Compound  Space group  Theory  Remark  Result  experiment
Na<sub>2</sub>BiSbO<sub>6</sub>  R3  r2SCAN  -  formation energy -1.53 eV/atom  -
InTe  P6<sub>3</sub>/mmc  HSE06  -  calculated least direct gap 1.26 eV; density 5.21 g/cm³  InTe (I4/mcm): density 6.29 g/cm³ (298 K); InTe (P63/mmc): band gap 1.8 eV (film, 2 layers, scanning tunnelling spectroscopy)
Ag<sub>3</sub>Ir(CN)<sub>6</sub>  P-31m  r2SCAN  without LO-TO splitting  highest zone-center phonon 2281 cm-1  -
Pb<sub>2</sub>SbCl  P-6m2  r2SCAN+rVV10  -  formation energy -0.55 eV/atom  -
KCuTe<sub>2</sub>  P4/mbm  HSE06  -  calculated band gap 0.56 eV  -
PdAsP  Cc  r2SCAN  -  static dielectric constant 21.2  -
ZnGaSe2  P3m1  r2SCAN+D4  -  electron effective mass 0.17 m_e  -
MoBr2F2  Cmmm  r2SCAN, for the best-conducting or the mean polarisation  -  energy of the lowest plasmon for the best-conducting or the mean polarisation 1.22 eV  -
schafarzikite-type MgSb<sub>2</sub>O<sub>4</sub>  -  r2SCAN+rVV10  -  volume 15.1 Å³/atom  -
CsDy<sub>2</sub>Cu<sub>3</sub>S<sub>5</sub>  Cmc2<sub>1</sub>  r2SCAN  -  volume 21.4 Å³/atom  CsDy2Cu3S5 (Cmcm): volume 21.55 Å³/atom (diffraction)
SrPt<sub>2</sub>Al<sub>2</sub>  P4/nmm  r2SCAN, from the optical spectrum  -  plasma energy of the free electrons 4.93 eV  -
BaPbSn<sub>2</sub>O<sub>6</sub>  R3  HSE06  -  formation energy -1.80 eV/atom  -
rock-salt PbTe  -  r2SCAN, of the electrons alone, at long wavelengths  -  birefringence 0.000; refractive index 4.843  refractive index 5.5 (infrared, over 3.5-40 um)
CsSeS  C2/c  r2SCAN+rVV10  -  magnetic moment 0.00 μB/atom  -
LiMnS2  I41/amd  r2SCAN  -  magnetic moment 1.00 μB/atom  -
Rb<sub>2</sub>PbF<sub>6</sub>  P6<sub>3</sub>mc  r2SCAN  -  volume 18.1 Å³/atom  -
Ca3BN4  P4/mmm  PBEsol  -  formation energy -1.04 eV/atom  -
LiPdCu2  P4/mmm  r2SCAN  -  resistivity at 300 K 3.5 μΩ cm  -
ordered Na<sub>1.5</sub>Li<sub>0.5</sub>SO<sub>4</sub>  P-3m1  r2SCAN+rVV10  -  magnetic moment 0.00 μB/atom  -
K<sub>4</sub>Na<sub>2</sub>O  I4/mmm  HSE06  -  calculated band gap 0.00 eV  -
Hf<sub>3</sub>Ge<sub>2</sub>  P4/mbm  isotropic Eliashberg theory in r2SCAN  -  superconducting temperature by isotropic Eliashberg theory 0.8 K  -
Rb<sub>3</sub>Mo<sub>2</sub>O<sub>6</sub>F<sub>3</sub>  Cm  r2SCAN  -  formation energy -2.51 eV/atom  -
La<sub>3</sub>Au<sub>3</sub>Sb<sub>4</sub>  I-43d  r2SCAN  -  formation energy -1.09 eV/atom  -
Rb2PbO3  Cmc21  HSE06  -  calculated least direct gap 2.77 eV; density 5.74 g/cm³; energy above competing phases -42 meV/atom  Rb2PbO3 (Pnma): density 5.84 g/cm³ (single crystal, X-ray density, X-ray diffraction)
ordered LiBr<sub>1.5</sub>Cl<sub>0.5</sub>O<sub>2</sub>  P1  r2SCAN+rVV10  -  static dielectric constant 7.4  -
NaHgSn  P6<sub>3</sub>/mmc  r2SCAN+rVV10, from the optical spectrum  -  plasma energy of the free electrons 5.64 eV  -
Mo<sub>3</sub>Re  Fm-3m  r2SCAN  -  lowest plasma frequency of any direction 8.56 eV; highest plasma frequency of any direction 8.56 eV; root-mean-square Fermi velocity 7.13 10⁵ m/s; resistivity times mean free path 5.1 10⁻¹⁶ Ω m²; resistivity times mean free path, along the best axis 5.1 10⁻¹⁶ Ω m²; resistivity times mean free path, along the worst axis 5.1 10⁻¹⁶ Ω m²  -
Rb2MgGeBr6  P21  at 0 K, r2SCAN+rVV10  -  largest clamped Pockels coefficient r 37.95 pm/V; clamped n³r in the best direction 305.1 pm/V; largest clamped n³r over the permittivity along the field 21.21 pm/V  -
La<sub>4</sub>Ge<sub>3</sub>S<sub>12</sub>  R3c  r2SCAN+rVV10 with independent particles and HSE06's gap, at long wavelengths  -  long-wave birefringence by independent particles 0.004; long-wave refractive index by independent particles 2.53  -
Cs<sub>2</sub>BaHg<sub>2</sub>F<sub>4</sub>  C2/m  r2SCAN+rVV10  -  formation energy -2.53 eV/atom  -
LaCuOSe  P4/nmm  r2SCAN  -  hole mass in the heaviest direction 3.338 mₑ; holes' distance to the next band at their edge 0.00 eV; mean mass of the heavier carrier 0.87 mₑ  LaCuOSe (P4/nmm): hole mass 1.6 m_e (1.7e+21 carriers per cm³, 298 K, Mg-doped, degenerate p-type, epitaxial film, free-carrier absorption)
BiInSe<sub>2</sub>S  R3m  r2SCAN+rVV10  -  density 6.49 g/cm³; energy above competing phases 48 meV/atom; cohesive energy 3.28 eV/atom  -